AlSbO4 (aluminum antimonate) (P2/c) | AFQMC on cohesion (against r²SCAN) | correction by AFQMC to the cohesive energy: -0.01 eV per atom
Au1 Cl2 Tl1 (I4/mcm) | r²SCAN+rVV10 | volume: 26.8 Å³ per atom
Sc2AgAl3 (P-6m2) | r²SCAN | volume: 18.5 Å³ per atom
Ag1 Cd2 F3 Na2 O2 (P4/nmm) | r²SCAN | formation energy: -1.88 eV per atom
As1 Cl2 Gd2 (P-3m1) | r²SCAN+rVV10 | formation energy: -2.19 eV per atom
Cs1 S2 Sm1 (P6_3/mmc) | r²SCAN+rVV10 (remark: 4f levels left out) | computed least direct gap: 2.93 eV
vacancy-ordered double perovskite Rb2TeBr6 (Fm-3m) | HSE06 | computed least direct gap: 2.83 eV
Ruddlesden-Popper Sr2HfO4 (I4/mmm) | HSE06 | computed least direct gap: 5.44 eV | density: 6.51 g/cm³ | energy above competing phases: 24 meV/atom
Cr1 O6 Ra2 W1 (I4/mmm) | r²SCAN+U+rVV10 | largest atomic moment: 3.09 μB | magnetisation: 0.00 T
Rb2OsO4 (P-62m) | r²SCAN | computed band gap: 1.23 eV
Cs3 F6 Sb1 (R3) | r²SCAN | density: 4.47 g/cm³ | energy above competing phases: 48 meV/atom | cohesive energy: 3.76 eV/atom
Ge1 Mn2 Pt1 (P4/mmm) | r²SCAN | largest atomic moment: 3.87 μB | magnetisation: 0.00 T | size of the spin polarisation at Fermi level: 0.0 % | lead of parallel spins over the best other order: -123.3 meV per magnetic atom
As3 O1 P1 S5 (P1) | r²SCAN+D4 | volume: 24.7 Å³ per atom
F4 Fe1 Li1 (Cmmm) | HSE06 | formation energy: -2.80 eV per atom
C1 Co3 Sc1 (Pm-3m) | r²SCAN | volume: 11.3 Å³ per atom
Br6 Ge1 Hf1 (R-3) | HSE06+D3 | magnetic moment: 0.00 μB per atom
K3CoF6 (P21/c) | r²SCAN+U | formation energy: -2.75 eV per atom
Be3 Cs1 I5 Se1 (P2_1) | HSE06 | computed least direct gap: 4.45 eV
Sc1 Si1 Tc1 (Pnma) | r²SCAN | density: 5.92 g/cm³ | energy above competing phases: -70 meV/atom | cohesive energy: 5.77 eV/atom | states at Fermi level: 0.44 per eV per atom
Cd1 Na2 O2 (C2/c) | r²SCAN+U | formation energy: -1.41 eV per atom
CsMnO(TeO3) (C2/m) | r²SCAN+U | computed band gap: 2.51 eV
MnVO4 (P-421m) | r²SCAN | magnetic moment: 0.00 μB per atom
trirutile-type LiV2F6 | r²SCAN+U | density: 3.66 g/cm³ | energy above competing phases: -21 meV/atom | states at Fermi level: 0.25 per eV per atom
MgBeC (P4/nmm) | diffusion Monte Carlo on cohesion (with LDA's fixed nodes) | cohesive energy by diffusion Monte Carlo: 4.09 eV per atom
Sr2InTaO6 (I4/m) | r²SCANh | formation energy: -2.98 eV per atom
Ag1 Ar2 F6 V1 (Fm-3m) | r²SCAN | formation energy: -2.01 eV per atom
Ba1 O6 Sr1 Tc1 Ti1 (F-43m) | r²SCANh | formation energy: -2.96 eV per atom
GaAlO3 (R-3) | HSE06 | computed least direct gap: 6.18 eV; vs observed: GaAlO3 (alloy, R-3c): band gap = 6.45 eV (film, XPS energy-loss onset)
Cu1 Lu1 Si1 (P6_3/mmc) | PBE | magnetic moment: 0.00 μB per atom
Cl4 I1 Rb1 (I4/mcm) | r²SCAN | electronic permittivity by r2SCAN: 3.54
FeOsO4 (I41md) | r²SCANh | formation energy: -1.41 eV per atom
LiBaPO4 (lithium barium phosphate) (Cc) | PBE | volume: 14.4 Å³ per atom